DFT results

PET-OMAD-S (machine-learned potential) run on Ge4PbS2Se3 (R3m) finished: softest optical mode frequency at q = 0 (negative if unstable) = 30.21 1/cm
hybrid DFT (HSE06) run on MgO3V (Cmcm), [001] axis strained uniaxially by -3% finished: largest single-site spin moment (m_max) = 0.782 Bohr magnetons, strain energy per atom = 8.660 meV atom⁻¹, uniaxial stress σ (positive in tension) = -6.704 GPa
HSEsol run on Hf3N (P6_322) finished: calculated energy gap = 0.0 eV
hybrid DFT (HSE06) run on CNTa4 (I-4m2) finished: calculated energy gap = 0.0 eV
PET-OMat-S (machine-learned potential) run on Cl5SbSr4 (Immm) finished: shear modulus (VRH average) = 12.27 GPa, VRH Young's modulus = 31.70 GPa, Poisson's ratio (Voigt–Reuss–Hill average) = 0.292, v_L (polycrystal) = 3.596 km s⁻¹, transverse sound velocity v_t of the polycrystalline aggregate = 1.951 km s⁻¹, elastic Debye temperature θ_D = 201.1 K
r2SCAN+D3(BJ) run on zinc-blende GaSb (F-43m) finished: cell volume per atom = 28 A^3/atom
hybrid DFT (HSE06) run on Pd4PtAg4 (I4/mmm), +1% uniaxial strain along [001] finished: cell volume per atom = 16 A^3/atom
r2SCAN+D3(BJ) run on AuF6NO2 (P2/m) (remark: doubtful) finished: harmonic mean of the directional hole effective masses = 3.995 m₀
DFT (LDA) run on AuCNb2 (R-3m), under biaxial strain of +1.5% in the (10-10) plane finished: cell volume per atom = 15 A^3/atom
HSEsol run on SSeZr4 (C2/m) finished: electronic density of states near the Fermi level (within about 0.4 eV) = 0.380 states/eV per atom, enthalpy of mixing ΔH_mix from the P63/mmc end members Zr2S and Zr2Se = 10.62 meV atom⁻¹
GFN1-xTB (tight binding) run on Cu8Rh (I4/mmm) finished: cell volume per atom = 14 A^3/atom
GFN1-xTB (tight binding) run on Bi2GeTe4 (R-3m) finished: softest optical mode frequency at q = 0 (negative if unstable) = -149.2 1/cm
DFT-PBEsol run on Ga3AlSb3N (Pmm2) (remark: without LO-TO splitting) finished: highest optical phonon frequency at Γ = 486 1/cm
SOGGA11-X run on IrKS2 (R3m), +3% [0001] uniaxial strain, lateral dimensions fixed finished: calculated E_g^dir = 4.459 eV, strain energy per atom = 5.759 meV atom⁻¹, uniaxial stress σ (positive in tension) = 3.027 GPa
r2SCAN+rVV10+SOC run on C6MoNb2TaTi2 (C2), under biaxial strain of -1% in the (001) plane finished: cell volume per atom = 10 A^3/atom
hybrid DFT (HSE06) run on NbRu3 (P6_3/mmc), lattice parameters set to VRu3 values finished: calculated energy gap = 0.0 eV; vs experiment: unstrained NbRu3 (phase not stated): band gap = 0 eV (a metal, no gap)
hybrid DFT (HSE06) run on AgGeHgNaSSe3 (P1), under biaxial strain of -1% in the (010) plane finished: calculated E_g^dir = 1.288 eV, strain energy per atom = 0.665 meV atom⁻¹, ⟨σ_∥⟩ (tension positive) = -0.381 GPa
DFT (r2SCAN) run on AsB4N2P (P3m1), strained +0.75% in shear between [11-20] and [0001] finished: electronic density of states near the Fermi level (within about 0.2 eV) = 0.041 states/eV per atom, strain energy per atom = 0.245 meV atom⁻¹, tangential stress = 1.136 GPa
DFT (r2SCAN) run on BeLi2SnS4 (I-4) (remark: without LO-TO splitting) finished: highest optical phonon frequency at Γ = 509 1/cm
hybrid DFT (HSE06) run on C15 Ir2Y (Fd-3m) finished: formation enthalpy = -0.9 eV atom⁻¹; vs experiment: formation enthalpy = -178.2 kJ/mol (powder, direct synthesis calorimetry at 1473 K)
hybrid DFT (HSE06) run on AgAl4Cu2Ir (Cmm2) finished: electronic density of states near the Fermi level (within about 0.2 eV) = 0.240 states/eV per atom
hybrid DFT (HSE06) run on Lu2O3 (R-3) finished: calculated E_g^dir = 5.604 eV; vs experiment: Lu2O3 (cubic, Ia-3): band gap = 5.8 eV
optB86b-vdW run on AlGa4N5 (R3m) finished: harmonic mean of the directional hole effective masses = 0.465 m₀
DFT (r2SCAN) run on MoSi2Zr (P2_1/m) finished: ρ_calc = 6.384 g cm⁻³, average nearest-neighbor distance ⟨d_NN⟩ = 2.558 Å, lattice parameter a = 5.054 Å, b = 4.044 Å, length of lattice vector c = 6.207 Å, ∠(a, c) of the conventional cell = 93.72 deg